Calculated properties

Stillinger-Weber (force field) predicts that HgZn2SeTe2 [P3m1] has a cell volume per atom of 27.9 A^3/atom.
Measurements on unstrained InSb (F-43m) find a highest zone-centre phonon of 184.8 cm⁻¹. PET-MAD-S 1.6 (machine-learned potential) predicts that wurtzite InSb [P6₃mc] (+2% biaxial strain in the (10-10) plane) (remark: without LO-TO splitting) has a highest phonon wavenumber at q = 0 (without LO–TO splitting) of 172 1/cm.
DFT (PBEsol) gives Ba₃O₉Sn₂Zr [P4/mmm] a formation energy of -2.67 eV atom⁻¹.
SCAN gives α-BW (+1.6% biaxial strain in the (001) plane, other dimensions held) a mean density of states in a window of roughly ±0.2 eV centred on E_F of 0.290 states/eV per atom.
When unstrained SiC (4H, P63mc) is measured, the band gap is 3.2 eV (scanning tunnelling spectroscopy). LDA+SOC gives SiC [Fm-3m] (on the lattice of GeC) a calculated band-gap energy of 0.00 eV.
GLLB-SC predicts that cubic perovskite CaO₃Sn [Pm-3m] (remark: doubtful) has a harmonic average of the effective mass of holes over crystal directions of 1.343 mₑ.
DFT (PBEsol) predicts that Li₃PS₄ [I-42m] (+2% uniaxial strain along [110]) has a lowest zone-centre optic mode frequency (negative when imaginary) of 90.68 1/cm.
DFT (PBE) predicts that LiPF6 [R-3] (+3% biaxial strain in the (0001) plane, other dimensions held) (remark: doubtful) has a harmonic average of the effective mass of holes over crystal directions of 5.620 mₑ.
DFT (PBE) gives GeHfO₆Pb [P2] a cell volume per atom of 22.1 A^3/atom.
DFT (r2SCAN) gives IrPtNi2Si4 [Pm] (+2% biaxial strain in the (100) plane) a calculated band-gap energy of 0.00 eV.
PBEsol+D3 predicts that SnGe2SiO8 [C2/m] has a calculated lowest direct band-gap energy E_dir of 1.709 eV.
As measured, unstrained AlCuO2 (rhombohedral, R-3m) has a density of 5.104 g/cm³ (X-ray). DFT (PBEsol) gives AlCuO₂ [Pna2₁] (+2% biaxial strain in the (010) plane) a length of lattice vector a of 5.314 angstrom, a unit cell dimension b of 6.196 angstrom, a unit-cell parameter c of 5.402 angstrom, a mass density of 4.576 g/cm3, an average distance from each atom to its closest neighbor of 1.827 angstrom and a minimum first-shell distance around Al of 1.777 angstrom.
SevenNet-0 (machine-learned potential) predicts that NaLaHf2O6 [I-42m] (-2% biaxial strain in the (110) plane) has a strain energy of 12.44 meV atom⁻¹ and a mean in-plane stress (negative in compression) of -7.656 GPa.
MS2 gives Lu2Si2O7 [Fd-3m] (+1% uniaxial strain along [110], other dimensions held) (remark: doubtful) a harmonic average of the effective mass of holes over crystal directions of 1.333 mₑ.
optB86b-vdW predicts that N₂ScY [P4/mmm] (+0.8% uniaxial strain along [110]) (remark: doubtful: the gap is so narrow that the bands may be crossed or inverted) has a calculated band-gap energy of 0.03 eV.
EAM (force field) predicts that Mo3Ni [Pm-3m] has a lowest zone-centre optic mode frequency (negative when imaginary) of 127.1 1/cm.
DFT (PBEsol) predicts that O₄TaY [P2₁/c] (remark: doubtful) has a harmonic average of the effective mass of holes over crystal directions of 2.148 mₑ.
DFT (PBE) predicts that Mo₂NbO₈Ti [Cmmm] (at 4 GPa) has a calculated band-gap energy of 0.00 eV.
WC gives HfO₄Si [P-3m1] a calculated lowest direct band-gap energy E_dir of 4.433 eV.
WC predicts that C₃NbW₂ [P3m1] (P3m1 order with 17% unlike pairs) has a mean density of states in a window of roughly ±0.4 eV centred on E_F of 0.525 states/eV per atom.
PET-OMAD-S (machine-learned potential) predicts that Ag₁₀KY [P6/mmm] (remark: without LO-TO splitting) has a highest phonon wavenumber at q = 0 (without LO–TO splitting) of 231 1/cm.
DFT (PBE) predicts that Nb₂S₅ [I4/mmm] (at 4 GPa) has a mean density of states in a window of roughly ±0.2 eV centred on E_F of 0.404 states/eV per atom.
DFT (r2SCAN) gives C₃MoNbW [P3m1] a cell volume per atom of 10.7 A^3/atom.
Experimentally, LaMn2Si2 (I4/mmm) has a net moment of 0.688 μB/atom (give or take 0.08, the ferromagnetic component of a canted order, at 3 K, by neutron diffraction, on a powder). MS2 predicts that LaMn₂Si₂ [I4/mmm] (+4.5% uniaxial strain along [110]) has a net magnetic moment μ of 0.81 Bohr magnetons per atom.
MACE-MPA-0 (machine-learned potential) predicts that MgPbSeTe [P3m1] has a formation energy of -0.69 eV atom⁻¹.
GLLB-SC predicts that Al₂SSe [P3m1] has a calculated lowest direct band-gap energy E_dir of 3.442 eV.
DFT (r2SCAN) gives HfO₆Pb₂Zr [R3m] (+0.8% uniaxial strain along [0001]) a CBM effective mass of 0.36 mₑ.
DFT (PBEsol) predicts that Si3GeO8 [P1] has a formation energy of -2.51 eV atom⁻¹.
DFT (PBEsol) gives AsGeLaPt₂ [Pmm2] a mean density of states in a window of roughly ±0.2 eV centred on E_F of 0.518 states/eV per atom.
DFT (r2SCAN) gives Se₄SnW [P2/m] a calculated band-gap energy of 0.00 eV.
DFT (PBEsol) gives Ag₂MgS₄Si [Aem2] a mass density of 3.902 g/cm3, an average distance from each atom to its closest neighbor of 2.260 angstrom, a length of lattice vector a of 7.904 angstrom, a unit cell dimension b of 7.961 angstrom and a unit-cell parameter c of 10.72 angstrom.
DFT (PBE) gives O₂PbSeZr [P4/mmm] an elastic modulus C13 of 27.06 GPa, an elastic modulus C33 of 135.4 GPa, an elastic modulus C44 of 23.24 GPa and a Voigt-Reuss-Hill Poisson ratio ν_VRH of 0.279.